Task: estimate the PBE+D4 result for trigonal Ag3IBr2 (#164).
Answer: V/N 24.8 Å^3/atom

Q: What does vdW-DF-cx give for a 2D slab of bismuth (Bi) (remark: doubtful: the k-points may have missed a band edge, or a crossing of bands)?
A: The electron affinity (EA) is 3.38 eV.

Q: What does PBE+D3(BJ) give for TiSSe (P-3m1)?
A: The ΔH_f is -1.14 eV per atom.

Measurements on ThSb (Fm-3m) find a volume of 31.52 Å³/atom (diffraction).
Q: What does PBEsol+SOC give for cubic thorium monoantimonide (ThSb) (#221)?
A: The V/N is 27.6 Å^3/atom.

Q: What does vdW-DF-C09 give for cubic Ba2SnTiO6 (barium tin titanium oxide) (#225)?
A: The lowest ω_opt(Γ) (< 0 if imaginary) is 127.6 1/cm.

Q: What does r2SCAN give for Mn5Si3-type Y5Si3 ([0001] axis strained by -1.5%, remaining dimensions unchanged)?
A: The average nearest-neighbor distance ⟨d_NN⟩ is 2.939 Å, the distance from yttrium to the closest atom in its first coordination shell is 2.905 Å and the longest Y bond length in the first coordination shell is 3.765 Å.

As measured, unstrained Ni2In3 (P-3m1) has a volume of 17.65 Å³/atom (diffraction).
Q: What does PET-OMat-S (machine-learned potential) give for trigonal Ni2In3 intermetallic (#164) (biaxially strained by -2% in the (0001) plane)?
A: The V/N is 17.7 Å^3/atom.

Task: estimate the PBE+U result for rhombohedral Li5CrNi4O10 (lithium chromium nickel oxide) (#166).
Answer: highest spin moment of any atom 2.930 μ_B

Task: estimate the MACE-MPA-0 (machine-learned potential) result for orthorhombic Pt3Cu intermetallic (#47) ([001] axis strained by +2.4%, remaining dimensions unchanged).
Answer: strain energy 7.922 meV atom⁻¹ and σ_uniaxial (tensile > 0) 6.750 GPa

Q: What does MACE-MPA-0 (machine-learned potential) give for BaCaHf2O6 (Pmm2)?
A: The Voigt–Reuss–Hill shear modulus is 72.28 GPa, the VRH Young's modulus is 185.7 GPa, the ν_VRH is 0.285, the aggregate compressional wave velocity V_P is 5.764 km s⁻¹, the polycrystalline shear wave velocity is 3.162 km s⁻¹ and the Debye temperature (elastic) is 430.6 K.

Task: estimate the PBE result for Ti3SnS8 (P-4m2).
Answer: V/N 19.5 Å^3/atom

Task: estimate the CHGNet 0.3.0 (machine-learned potential) result for trigonal MgPbLi2P2O8 (#147) ([11-20] axis strained by +1.6%, remaining dimensions unchanged).
Answer: strain energy 1.135 meV atom⁻¹ and σ_uniaxial (tensile > 0) 1.851 GPa

Task: estimate the PET-MAD-S 1.6 (machine-learned potential) result for tetragonal MgInGa intermetallic (#119).
Answer: lowest ω_opt(Γ) (< 0 if imaginary) 69.26 1/cm

As measured, SiC (cubic, F-43m) has a smallest direct gap of 6.0 eV (300 K).
Task: estimate the LDA result for 4H-silicon carbide (#186) (initial space group P63mc, form 1).
Answer: theoretical minimum vertical band gap 3.307 eV

Task: estimate the PBE result for hexagonal Si3As4 (#176).
Answer: density ρ 3.573 g/cm³, average nearest-neighbor distance ⟨d_NN⟩ 2.411 Å, unit cell dimension a 10.20 Å, c-axis lattice parameter 3.958 Å and mean distance between the arsenic site and the 3 closest atoms 2.420 Å

Q: What does MACE-MPA-0 (machine-learned potential) give for orthorhombic HfNbTi2O8 (hafnium niobium titanium oxide) (#35)?
A: The incompressibility is 172 GPa.

Task: estimate the AM05 result for K3VO4 (I-42m) (at 4 GPa).
Answer: theoretical minimum vertical band gap 3.814 eV

Q: What does PET-OMat-S (machine-learned potential) give for tetragonal W2Ti2CN (#119)?
A: The incompressibility is 203 GPa.

Q: What does TPSS give for cubic tungsten triselenide (WSe3) (#221) (remark: doubtful)?
A: The mean carrier speed at the Fermi energy is 5.520 10⁵ m/s.

As measured, NiTa2O6 (P42/mnm) has a volume of 11.33 Å³/atom (diffraction).
Task: estimate the PET-OMat-S (machine-learned potential) result for triclinic nickel tantalate (NiTa2O6) (#2).
Answer: V/N 12.9 Å^3/atom

Q: What does GFN1-xTB (tight binding) give for WSeS (P-6m2)?
A: The V/N is 17.9 Å^3/atom.

Q: What does r2SCAN give for YPbPS (P4/mmm)?
A: The V/N is 24.5 Å^3/atom.

Task: estimate the PBE result for monoclinic Mg6SnZnSe8 (magnesium tin zinc selenide) (#12).
Answer: unit cell dimension a 13.66 Å, unit-cell parameter b 7.877 Å, c-axis lattice parameter 6.829 Å, density ρ 4.612 g/cm³, average nearest-neighbor distance ⟨d_NN⟩ 2.746 Å and conventional unit cell angle β 109.5 °

Q: What does PBE give for Cu4In3GaO8 (P2/m) (at 12 GPa)?
A: The electron effective mass is 0.49 m₀.

Task: estimate the vdW-DF-cx result for hexagonal WMoSe4 (tungsten molybdenum selenide) (#187).
Answer: V/N 20.7 Å^3/atom

Q: What does PBE+D3(BJ) give for SnSiS4 (P3m1)?
A: The theoretical band-gap energy is 0.80 eV.

Task: estimate the r2SCAN result for hexagonal CdIn intermetallic (#187).
Answer: DOS near E_F (about ±0.2 eV) 0.425 states/eV per atom

Task: estimate the r2SCAN result for OsO3 (Pm-3m).
Answer: single-crystal elastic constant C44 69.88 GPa, ν_VRH 0.286, aggregate compressional wave velocity V_P 7.421 km s⁻¹, polycrystalline shear wave velocity 4.063 km s⁻¹ and Debye temperature (elastic) 571.4 K

Q: What does MACE-MPA-0 (machine-learned potential) give for tetragonal SmSbTe (#129) (biaxially strained by +1% in the (110) plane)?
A: The V/N is 30.0 Å^3/atom.

Task: estimate the revTPSS result for orthorhombic vanadium pentoxide (V2O5) (#25).
Answer: DOS near E_F (about ±0.4 eV) 0.144 states/eV per atom

Q: What does vdW-DF-C09 give for trigonal HgCdSTe (#156) (biaxially strained by -1.5% in the (0001) plane)?
A: The theoretical band-gap energy is 0.00 eV.

Task: estimate the r2SCAN result for orthorhombic Fe2GaO4 (iron gallium oxide) (#74).
Answer: highest spin moment of any atom 3.870 μ_B